First-principles data

As measured, MnSn2 (I4/mcm) has a formation enthalpy of -27.4 kJ/mol, or -0.0947 eV/atom (tetragonal, 298 K). At the B3LYP level, MnSn2 (space group I4/mcm) shows a formation energy of 0.16 eV per atom. At the optB88-vdW level, ZrAu2 (space group I4/mmm) shows a magnetic moment of 0.00 μB per atom. As measured, RbClO3 (R3m) has a = 6.089, c = 8.174 Å. At the revTPSS level, RbClO3 (space group R3m) shows a lattice constant a of 6.041 Å and a lattice constant c of 9.231 Å. Experiment gives MnFe2O4 (Fd-3m) a band gap of 1.5 eV (nanostructure, 6 nm, diffuse reflectance). According to G0W0@r2SCAN+U, jacobsite (MnFe2O4) (at the r2SCAN+U geometry) has a calculated band gap of 1.81 eV. At the G0W0@r2SCAN level, CsTmZnTe3 (space group No. 63) (cell and ions relaxed in r2SCAN+rVV10) (remark: 4f levels left out) shows a calculated band gap of 2.74 eV. Experiment gives SrMoO4 (I41/a) a longitudinal speed of sound of 5.106 km/s (298 K, Hill average from single-crystal elastic constants, ultrasonic pulse), a transverse speed of sound of 2.712 km/s (Hill average from single-crystal elastic constants, ultrasonic pulse) and a Debye temperature of 252 K (scheelite, from elastic constants). At the r2SCAN+D3 level, scheelite-type SrMoO4 shows a longitudinal speed of sound of 5.14 km/s, a transverse speed of sound of 2.79 km/s and a Debye temperature of 378 K. According to r2SCAN, MnV2O4 (space group No. 227) has a bulk modulus of 177 GPa. In experiments on CoAs3 (Im-3), the band gap is 0.25 eV (thermal gap, approximate). At the HSE06 with spin-orbit coupling level, skutterudite CoAs3 (space group Im-3) (on the r2SCAN structure) shows a calculated least direct gap of 0.64 eV.